{"formula": "MnAlSn", "sg": "I4mm", "xc": "LDA (VWN)", "remark": "doubtful: the gap is so narrow that the bands may be inverted", "electron effective mass [electron masses]": 0.92}
{"formula": "trigonal zirconium molybdate (ZrMo2O8)", "sg": "P-3m1", "xc": "PET-OMat-S+D3(BJ) (machine-learned potential)", "volume [Å³ per atom]": 16.6, "lab value": "ZrMo2O8 (C2/c): volume = 13.00 Å³/atom (diffraction)"}
{"formula": "tetragonal CuMo2Rh", "sg": "P4/mmm", "xc": "LDA", "volume [Å³ per atom]": 13.6}
{"formula": "orthorhombic Cd2S3SeZn2", "sg": "Amm2", "xc": "Stillinger-Weber (force field)", "remark": "without LO-TO splitting", "highest zone-center phonon [cm⁻¹]": 436}
{"formula": "orthorhombic Ag2CuSn", "sg": "Pmmm", "xc": "LDA", "volume [Å³ per atom]": 16.4}
{"formula": "hexagonal BaO3Pd", "sg": "P6_3mc", "xc": "PBEsol+U", "volume [Å³ per atom]": 14.8}
{"formula": "orthorhombic Pb3Se2Te2Zn", "sg": "Amm2", "xc": "r2SCAN", "lowest optical phonon at the zone centre (negative if imaginary) [cm⁻¹]": 28.82}
{"formula": "Ag4ICl3", "sg": "Pm-3m", "xc": "PBEsol", "density [g/cm³]": 6.258, "mean distance to the nearest neighbour [Å]": 2.804, "lattice constant a [Å]": 5.608, "mean distance from Cl to its 6 nearest neighbours [Å]": 2.804, "mean distance from I to its 6 nearest neighbours [Å]": 2.804}